Co5Pd (P-3m1) by WC → density of states within about 0.2 eV of the Fermi level 1.089 states/eV per atom, spin polarisation near the Fermi level -71.07 %, largest spin moment on one atom 1.726 μB
rutile-type zirconium(IV) oxide by MS2 → calculated smallest direct gap 3.915 eV; vs experimental value: ZrO2 (monoclinic, P21/c): smallest direct gap = 5.3 eV (electron energy loss spectroscopy)
TaMoRuCo4Rh (Amm2), +3% uniaxial strain along [100] by PBEsol → volume 12.5 Å³ per atom
silver nickel tantalum oxide (Ag2Ni3TaO8) (R-3m) by r2SCAN → magnetic moment 0.21 μB per atom
AgHg2GaS2Se2 (Cm) by HSE06 → calculated band gap 0.68 eV
Fe5CoRh2 intermetallic (I4/mmm) by rMS-RPBEl → magnetic moment 2.29 μB per atom
MgNa2SSe3Sn (Cm) by PBEsol → density 3.325 g/cm³, mean distance to the nearest neighbour 2.548 Å, lattice constant a 8.129 Å, lattice constant b 8.250 Å, lattice constant c 7.892 Å, β of the conventional cell 120.2 °
titanium chromium nitride (Ti2Cr2N3) (I4/mmm), [110], [001] shear strain component = +6.75% by MACE-MPA-0 (machine-learned potential) → energy relative to the unstrained cell 11.86 meV/atom, shear stress 5.734 GPa
cesium rubidium nickel bromide (CsRbNiBr5) (Imm2), same cell size and shape as CsRbNiCl5 by PBEsol+DMFT → largest lasting moment of a d shell in the paramagnet 1.064 μB, largest instantaneous moment of a d shell 1.417 μB
bismuth sesquioxide (Bi2O3) (P31c), -3.6% isotropic strain within the (0001) plane by PBEsol → strain normal to the (0001) plane 0.997 %
ordered Hf1.5Ti0.5BiAs (P-3m1), P-3m1 ordering, 50% unlike pairs by vdW-DF-cx (remark: doubtful: it includes the strain energy of another functional's geometry) → energy relative to the P3m1 order 0.117 meV/atom
sodium silver chromium oxide (NaAgCrO4) (I-4) by vdW-DF2 → volume 18.4 Å³ per atom
ordered Hg0.5Cd0.5S0.5Te0.25Se0.25 (Cm), ordered, space group Cm by PET-OMAD-S (machine-learned potential) → shear modulus (Hill average) 14.02 GPa, Young's modulus (Hill average) 38.52 GPa, highest zone-centre vibration of the computed cell 268.6 cm⁻¹, energy relative to the R3m order -11.25 meV/atom, Poisson's ratio (Hill average) 0.373, longitudinal speed of sound in a polycrystal 3.236 km/s
CrPd6Au2 (C2/m) by HSE06 (remark: not the ground state) → calculated band gap 0.00 eV
copper cadmium hafnium selenide (Cu2CdHfSe4) (Aem2) by HSE06 (remark: doubtful: it includes the strain energy of another functional's geometry) → energy relative to the I-42m order 84.41 meV/atom
Li9NSe3 (Pm-3m), same cell size and shape as Li9NS3 by HSE06+BSE → median energy of the optical transitions 5.927 eV
cotunnite (plumbous chloride) (Pnma) by GW (G₀W₀@HSE06) → calculated smallest direct gap 5.815 eV; vs experimental value: band gap = 4.86 eV (probably a direct gap, at an unstated temperature, from optical spectra, on microcrystals embedded in NaCl)
sodium indium titanium chloride (NaIn2TiCl6) (R-3) by HSE06 → magnetic moment 0.10 μB per atom
F2Ge2O (P42/nmc) by PBE0@PBE → calculated band gap 4.62 eV
praseodymium nickel silicide (PrNiSi) (P4/nmm) by PET-OMat-S (machine-learned potential) → shear modulus (Hill average) 33.33 GPa, Young's modulus (Hill average) 85.66 GPa, elastic constant C11 137.8 GPa, elastic constant C12 25.00 GPa, elastic constant C13 52.63 GPa, elastic constant C33 74.39 GPa
PuPt intermetallic (R-3m) by LDA (remark: not the ground state; doubtful: it includes the strain energy of another functional's geometry) → formation energy -0.48 eV per atom
copper germanide (CuGe) (Immm) by optB88-vdW → density of states within about 0.2 eV of the Fermi level 0.328 states/eV per atom, mean Fermi velocity 8.070 10⁵ m/s
Cu2GeMgS2Se2 (C2) by MACE-MPA-0 (machine-learned potential) → volume 21.5 Å³ per atom
CoNiIn12 intermetallic (I4/mmm), +0.75% isotropic strain within the (110) plane by PBEsol (remark: doubtful) → energy relative to the unstrained cell 0.752 meV/atom